DFT results

## SrIF (space group Pnma, No. 62)
r2SCAN meta-GGA results
εs: 7.9

## YScCl3 (space group C2/m, No. 12)
evGW0 from PBE results
smallest direct gap from eigenvalue self-consistent GW0: 1.54 eV

## ScMgGe (space group Pnma, No. 62)
DFT (PBE) results
calculated density: 3.97 g/cc
energy above the convex hull of competing phases: 34 meV per atom
cohesive energy of the solid: 3.67 eV atom⁻¹
density of states at the Fermi energy: 0.75 per eV per atom

## LiBF4 (space group Cmcm, No. 63)
r2SCAN+rVV10 results
lowest optic-mode frequency ω_opt,min: 113 1/cm
highest zone-centre phonon wavenumber with the longitudinal-optical (LO) correction: 1216 1/cm
total hyperbolic bandwidth: 424 1/cm

## LaCu6P2 (space group P4/mmm, No. 123)
r2SCAN meta-GGA results
net spin moment: 0.00 μB per atom

## La2CF (space group R-3m, No. 166)
phonons alone in PBEsol, at 300 K results
electronic mean free path ℓ at T = 300 K: 6.0 nm

## CsRb2LuF6 (space group P2_1/c, No. 14)
r2SCAN meta-GGA results
atomic volume: 21.6 Å3/atom

## Ca3In2N4 (space group C2/c)
a fit to the RPA's screening (on r2SCAN's bands) results
inverse range of the dielectric screening: 1.33 Å⁻¹

## MoZn7 (space group Fm-3m, No. 225)
PBEsol, quasi-harmonic to first order results
αL (directional mean, 300 K, PBEsol): 15.4 10⁻⁶/K
average linear thermal expansion coefficient from 300 to 1000 K calculated with PBEsol: 15.9 10⁻⁶/K
thermodynamic Gruneisen parameter γth from PBEsol at T = 300 K: 1.92
αV BT (300 K, PBEsol): 5.41 MPa/K

## HgGa2Se2 (space group P-6m2, No. 187)
r2SCAN+rVV10 results
E_f: -0.50 eV atom⁻¹

## K2Ni3Te4 (space group Fmmm)
r2SCAN+rVV10 results
lowest optic-mode frequency ω_opt,min: 63 1/cm
highest zone-centre phonon wavenumber with the longitudinal-optical (LO) correction: 266 1/cm

## TiNbB2Cl2 (space group P3m1, No. 156)
DFT (PBEsol) results
atomic volume: 14.4 Å3/atom

## RbNbB2O6 (space group Pmn2_1, No. 31)
r2SCAN meta-GGA results
remark: without LO-TO splitting
ω_max(Γ): 1522 1/cm

## Rb2AgVSe4 (space group Fddd, No. 70)
r2SCAN meta-GGA results
electronic contribution to the dielectric constant: 4.99

## NaPF6 (space group P6_322, No. 182)
DFT (PBEsol) results
atomic volume: 16.3 Å3/atom
observed: NaPF6 (Fm-3m): volume = 13.79 Å³/atom (diffraction)

## CaBeSi (space group P63/mmc)
linear response in PBEsol results
λe-ph: 0.22